Simulation summary

Nb3Te [No. 223] | r2SCAN | resistivity ρ at 300 K: 35.1 μΩ cm
Ti3AuN [P63/mmc] | r2SCAN | resistivity ρ at 300 K: 64.8 μΩ cm
Al2Ga3Sc [No. 164], in the unit cell of YGa3Al2 | PBEsol | resistivity ρ at 300 K: 23.0 μΩ cm
VNbCSn [P-3m1] | r2SCAN | resistivity ρ at 300 K: 25.5 μΩ cm
Zr2OS [No. 194] | PBEsol | resistivity ρ at 300 K: 68.4 μΩ cm
Zr5HfC3N3 [No. 156], in the unit cell of HfNb5C3N3 | r2SCAN | resistivity ρ at 300 K: 20.3 μΩ cm
Ag3ScSr2 [No. 123] | r2SCAN | resistivity ρ at 300 K: 25.9 μΩ cm
BaCu2InS4 [I-42m] | r2SCAN (remark: doubtful) | resistivity ρ at 300 K: 166.1 μΩ cm
CuIr2Ag [No. 123] | PBEsol | resistivity ρ at 300 K: 20.3 μΩ cm
Sn2Al3RuSc3 [No. 189] | r2SCAN (remark: doubtful) | resistivity ρ at 300 K: 74.2 μΩ cm
Al2CuIrW2 [No. 22] | PBEsol | resistivity ρ at 300 K: 32.1 μΩ cm
SnTaTi2 [No. 225] | r2SCAN | resistivity ρ at 300 K: 37.8 μΩ cm
fluorite-type CoSi2 [Fm-3m], +2% biaxial strain in the (111) plane | r2SCAN | resistivity ρ at 300 K: 10.3 μΩ cm; vs observed: unstrained CoSi2 (Fm-3m): resistivity 24 μΩ cm
TaWMoSi6 [Fmm2] | r2SCAN | resistivity ρ at 300 K: 19.6 μΩ cm
Zn3Ti [No. 194] | r2SCAN | resistivity ρ at 300 K: 28.7 μΩ cm
ScPd2Cu [P4/mmm] | PBEsol | resistivity ρ at 300 K: 15.8 μΩ cm
WTa2GeSi5 [No. 5] | r2SCAN | resistivity ρ at 300 K: 35.8 μΩ cm
V2PdAgS4 [P-3m1] | PBEsol (remark: doubtful) | resistivity ρ at 300 K: 73.1 μΩ cm
SnScAl2 [No. 123], in the unit cell of Mg2ScSn | PBEsol | resistivity ρ at 300 K: 20.4 μΩ cm
CoPtSi [No. 216] | r2SCAN | resistivity ρ at 300 K: 4.0 μΩ cm
PtBa4 [No. 221] | PBEsol | resistivity ρ at 300 K: 32.9 μΩ cm
ZrTaN2 [No. 189], in the unit cell of TaNbN2 | r2SCAN | resistivity ρ at 300 K: 21.9 μΩ cm
B2 RuAl [Pm-3m], -4.5% uniaxial strain along [111] | PBEsol | resistivity ρ at 300 K: 6.6 μΩ cm; vs observed: unstrained RuAl (Pm-3m): resistivity 14.3 μΩ cm (polycrystal, 300 K, van der Pauw)
Y2Ag [No. 123], in the unit cell of MgY2 | r2SCAN | resistivity ρ at 300 K: 67.9 μΩ cm
AuRh2Mg3 [No. 65] | r2SCAN | resistivity ρ at 300 K: 4.9 μΩ cm
AlCu2Nb3 [No. 123] | r2SCAN | resistivity ρ at 300 K: 19.3 μΩ cm
Al2ScSi2 [No. 164] | PBEsol | resistivity ρ at 300 K: 15.4 μΩ cm
Pd2CuIn [P4/mmm] | r2SCAN | resistivity ρ at 300 K: 7.8 μΩ cm
BaRhIrAl2 [I-4m2] | r2SCAN | resistivity ρ at 300 K: 24.5 μΩ cm
Cu2La2I [No. 187] | r2SCAN | resistivity ρ at 300 K: 92.6 μΩ cm
LaMgAg2In2 [P-3m1], on the lattice of SrMgAg2In2 | PBEsol | resistivity ρ at 300 K: 39.5 μΩ cm
SnAgY2 [No. 225] | PBEsol | resistivity ρ at 300 K: 85.9 μΩ cm